Simulation summary

Q: What does SevenNet-0 (machine-learned potential) give for Mo6PbS8 Chevrel phase ((0001) biaxial strain, ε = +1.5%)?
A: The energy relative to the unstrained cell is 2.358 meV/atom and the mean in-plane stress, positive in tension is 1.240 GPa.

Task: estimate the DFT (LDA) result for La1 Na1 O6 Ti2 in Fm-3m.
Answer: theoretical smallest direct gap 1.737 eV

Task: estimate the DFT-PBE result for monoclinic Cr3Se4.
Answer: net moment 1.42 μB/atom

Q: What does DFT-PBE give for Ga2 P2 Sr1 in P6_3/mmc?
A: The volume is 22.9 Å³/atom.

Task: estimate the LAK result for S in Pbam (at 4.5 GPa).
Answer: density of states within about 0.2 eV of the Fermi level 0.377 states/eV per atom and mean Fermi velocity 9.776 10⁵ m/s

Q: What does DFT-PBE give for PbSn2 in P2?
A: The theoretical band gap is 0.00 eV.

Task: estimate the DFT-HSE06 result for Ba1 O2 Se1 Zr1 in P4/mmm.
Answer: theoretical band gap 2.85 eV

Task: estimate the DFT-r2SCAN result for rocksalt LaTe.
Answer: density of states within about 0.2 eV of the Fermi level 0.671 states/eV per atom and mean Fermi velocity 6.755 10⁵ m/s

Task: estimate the DFT-PBE result for cubic BaTiO3 in Pm-3m (+2% biaxial strain in the (001) plane, other dimensions held) (remark: without LO-TO splitting).
Answer: top optical phonon 438 cm-1
In experiments on unstrained BaTiO3 (P4mm), the highest zone-centre phonon is 515 cm⁻¹ (single crystal, Raman).

Q: What does SevenNet-0 (machine-learned potential) give for ordered Hf0.75Zr0.25O2 in P1?
A: The volume is 11.8 Å³/atom.

Task: estimate the DFT-PBE result for Fe2 O1 S1 in R3m (remark: doubtful).
Answer: density of states within about 0.2 eV of the Fermi level 0.541 states/eV per atom

Task: estimate the DFT-PBE result for As1 Ga1.
Answer: bulk modulus 61 GPa
As measured, it has a bulk modulus of 75 GPa (cubic).

Task: estimate the Stillinger-Weber (force field) result for ordered ZnS0.5Se0.5 in P3m1 ((0001) biaxial strain, ε = +1.5%).
Answer: energy relative to the unstrained cell 3.923 meV/atom and mean in-plane stress, positive in tension 1.945 GPa

Q: What does PET-OMAD-S (machine-learned potential) give for In3Al3N5P in P3m1 (+2.4% biaxial strain in the (0001) plane)?
A: The volume is 14.4 Å³/atom.

Q: What does DFT-PBEsol give for Ba2 O6 Ti1 Zr1 in Pmm2 (uniaxially strained by +1.5% along [001], zero transverse strain) (remark: doubtful)?
A: The hole mass (harmonic mean over directions) is 1.315 m_e.

Q: What does SevenNet-l3i5 (machine-learned potential) give for Fe1 Mn1 Pd1 Pt1 in Pmmm?
A: The shear modulus (Hill average) is 45.31 GPa, the Young's modulus (Hill average) is 122.5 GPa, the highest zone-centre vibration of the computed cell is 258.7 cm⁻¹, the Poisson's ratio (Hill average) is 0.352, the longitudinal speed of sound in a polycrystal is 4.097 km/s and the transverse speed of sound in a polycrystal is 1.959 km/s.

Q: What does DFT-PBE give for Al2 La1 Lu1 O6 in Imm2?
A: The mean electron mass is 0.96 m_e.

Task: estimate the rev-vdW-DF2 result for TaMoSe2Te2 in P-6m2 (+2.4% uniaxial strain along [1-100]).
Answer: mean transverse strain -0.636 %

Task: estimate the DFT-PBEsol result for Co2 Mo2 Ni1 Si4 in P3m1 ((0001) biaxial strain, ε = +3%).
Answer: lattice constant a 3.858 Å, lattice constant c 9.631 Å, density 6.429 g/cm³, mean distance to the nearest neighbour 2.325 Å, shortest distance from Si to its first shell of neighbours 2.257 Å and longest distance from Si to its first shell of neighbours 2.749 Å

Q: What does DFT-PBEsol give for C1 N1 Nb1 Ta1 in P4/mmm ((100) biaxial strain, ε = +1.2%)?
A: The volume is 10.9 Å³/atom.

Task: estimate the DFT-PBEsol result for Mo1 N2 V1 in P3m1 (ordered, space group P3m1, 12% unlike pairs).
Answer: density of states within about 0.4 eV of the Fermi level 0.399 states/eV per atom

Q: What does DFT-PBE give for Fe2PtNi in P3m1?
A: The volume is 13.0 Å³/atom.

Q: What does DFT-PBE give for Cu2NbSbO6 in R-3?
A: The density is 6.414 g/cm³, the mean distance to the nearest neighbour is 2.001 Å, the lattice constant a is 5.262 Å, the lattice constant c is 14.18 Å and the mean distance from the Cu site to its first shell of neighbours is 2.286 Å.

Q: What does DFT-r2SCAN give for wurtzite-derived ZnSiN2 (at 15 gigapascals)?
A: The lattice constant a is 5.127 Å, the lattice constant b is 6.129 Å, the lattice constant c is 4.930 Å, the density is 5.209 g/cm³, the mean distance to the nearest neighbour is 1.780 Å and the shortest distance from Zn to its first shell of neighbours is 1.982 Å.
In the lab, ZnSiN2 (Pna21) shows a = 5.246, b = 6.28, c = 5.022 Å (powder XRD, on the paper's own axes).